Simulation summary

| Formula | Space group | Case | Functional | Remark | V/N [A^3/atom] | expt. |
|---|---|---|---|---|---|---|
| Na₂SeO₄ | Cmcm | +1.5% [010] uniaxial strain | PET-OMat-S (machine-learned potential) | - | 14.7 | unstrained Na2SeO4 (Fddd): volume = 13.94 Å³/atom (diffraction) |
| tetragonal Ni₃P | - | +1.2% [001] uniaxial strain | MACE-MPA-0 (machine-learned potential) | - | 11.0 | unstrained Ni3P (I-4): volume = 10.98 Å³/atom (diffraction) |
| MgCr2Pd9 | I4/mmm | - | r2SCAN meta-GGA | not the ground state | 14.9 | - |
| AgC₅N₆H₃ | P2₁/c | - | GGA-PBEsol | - | 10.8 | volume = 10.72 Å³/atom (273 K, diffraction) |
| ordered RbTe₀.₇₅Se₀.₂₅ | Pm | -1.5% biaxial strain parallel to (001) | PET-OMAD-S+D3(BJ) (machine-learned potential) | - | 32.6 | - |
| LuAgSi | P-62m | - | MACE-MPA-0 (machine-learned potential) | - | 19.2 | - |
| ReSnTeS₂Se | Cm | -3% biaxial strain parallel to (010) | GGA-PBEsol | - | 22.1 | - |
| Na₃MnCl₅ | I4/mcm | - | PET-OMat-S (machine-learned potential) | - | 25.0 | - |
| Zr3CoBi | P21/m | - | PET-OMat-S (machine-learned potential) | - | 21.6 | - |
| Mg₂SnSiN₄ | I-4 | +1% [001] uniaxial strain | GGA-PBEsol | - | 12.2 | - |
| MnS | I-4m2 | - | HSE06 hybrid DFT | - | 22.2 | MnS (F-43m): volume = 21.95 Å³/atom (diffraction) |
| ZrAgZn | P-62m | - | PET-MAD-S 1.6 (machine-learned potential) | - | 18.2 | - |
| Mg₃CdHgSeTe₄ | Cm | - | r2SCAN meta-GGA | - | 33.0 | - |
| Hf₃Si₅C₈ | P3m1 | - | PET-OMAD-S (machine-learned potential) | - | 12.4 | - |
| CO₂ | P4₂/mnm | - | HSE06+D3 | doubtful: two programs disagree under rVV10 | 15.1 | CO2 (Pa-3): volume = 14.82 Å³/atom (150 K, diffraction) |
| Ba3CdO4 | Amm2 | - | r2SCAN meta-GGA | - | 20.1 | - |
| Ti₅Te₄ | I4/m | +1.6% biaxial strain parallel to (100) | GGA-PBEsol | - | 21.0 | unstrained Ti5Te4 (I4/m): volume = 21.65 Å³/atom (diffraction) |
| CaMg₂La | Fm-3m | - | SevenNet-0 (machine-learned potential) | - | 31.0 | - |
| Bi₄Ti₃O₁₂ | I4/mmm | P = 2.5 GPa | GGA-PBEsol | - | 12.2 | Bi4Ti3O12 (Fmmm) at ambient pressure: volume = 12.97 Å³/atom (diffraction) |
| α-Ti | P63/mmc | - | GGA-PBEsol | - | 16.6 | volume = 17.64 Å³/atom (diffraction) |
| TaTcIrAl | F-43m | - | r2SCAN meta-GGA | - | 14.9 | - |
| AuGaSeTe | R3m | - | rVV10 | - | 27.4 | - |
| NpPd₂Si₂ | I4/mmm | - | r2SCAN meta-GGA | not the ground state | 17.3 | - |
| Ni₂Al₃ | I4/mmm | -1.2% [100] uniaxial strain | MEAM (force field) | - | 12.8 | - |